crystal; symmetry; case; theory; result; expt.
Sn3STe2; I4/mmm; -; PET-MAD-S 1.6 (machine-learned potential); energy of formation -0.28 eV per atom; -
rhombohedral WSSe; R3m; -; DFT (r2SCAN); calculated band gap 0.95 eV; WSSe (R3m): optical gap 1.84 eV (film, 1 layer, photoluminescence band centre)
monoclinic RuPdNi2Ge4; Pm; -1.5% isotropic strain within the (001) plane; DFT (PBEsol); volume 14.0 Å³ per atom; -
orthorhombic ordered Mg0.75Zn0.25O; Cmmm; -; DFT (PBEsol); "lattice constant a 5.971 Å; lattice constant b 8.453 Å; lattice constant c 2.993 Å; density 4.447 g/cm³; mean distance to the nearest neighbour 2.103 Å"; -
cubic gallium(III) phosphide; -; -; PBE+D3(BJ); "shear modulus (Hill average) 53.13 GPa; Young's modulus (Hill average) 131.2 GPa; elastic constant C11 131.7 GPa; elastic constant C12 57.97 GPa; elastic constant C44 67.90 GPa"; shear modulus 58 GPa (zincblende, isotropic polycrystal average), Young's modulus 140 GPa, C11 138.2 GPa (single crystal, 300 K), C12 62.53 GPa (zincblende, single crystal, 300 K, n-type, 1-8e16 cm-3), C44 70 GPa
orthorhombic ZnAg3; Cmmm; -; RPBE+SOC; "density of states within about 0.2 eV of the Fermi level 0.230 states/eV per atom; mean Fermi velocity 11.47 10⁵ m/s"; -
orthorhombic tridymite (silicon dioxide); C2221; -; HSE06+D3(BJ); calculated band gap 7.41 eV; SiO2 (amorphous, fused silica): band gap 9.0 eV (298 K)
cubic barium titanium oxide; -; -; DFT (PBEsol); bulk modulus 180 GPa; bulk modulus 200 GPa (cubic perovskite)
hexagonal HfMoN2; P-6m2; pressurized to 6 GPa; LAK; volume 11.0 Å³ per atom; -
GaAl2AsSb2; P3m1; -2.25% biaxial strain in the (0001) plane, other dimensions held; DFT (LDA); "energy relative to the unstrained cell 13.13 meV/atom; mean in-plane stress, positive in tension -3.778 GPa"; -
FeCo2S4; Fd-3m; -; WC; density of states within about 0.4 eV of the Fermi level 0.668 states/eV per atom; -
vanadium dioxide(R); -; -; DFT (PBEsol); net moment 0.33 μB per atom; -